First-principles data

| Crystal | Symmetry | Case | Theory | Calculated band gap [eV] | observed |
|---|---|---|---|---|---|
| CaCl2-type CaBr2 | Pnnm | +1.2% biaxial strain in the (100) plane | B3LYP | 6.23 | - |
| NiIrCu | I4mm | at 3 GPa | PBEsol | 0.00 | - |
| Cd3ZnS4 | Pm | +1% biaxial strain in the (001) plane | PBE | 1.24 | - |
| In3PAs2 | Imm2, #44 | - | PBE0 | 1.32 | In3PAs2 (alloy, F-43m): band gap 0.7 eV (0 K, transmission edge and photoluminescence) |
| ordered Mg0.75Zn0.25O | Pm-3m, #221 | +0.5% uniaxial strain along [110] | WC | 2.05 | - |
| ordered Ga0.2Al0.8As0.8Sb0.2 | R3m, #160 | -1.6% biaxial strain in the (0001) plane | PBE | 0.19 | - |
| Al10MoNi | P312, #149 | -0.5% biaxial strain in the (0001) plane | AM05 | 0.00 | - |
| AgPtZr2 | P4/mmm, #123 | on the lattice of Zr2PtCu | PBEsol | 0.00 | - |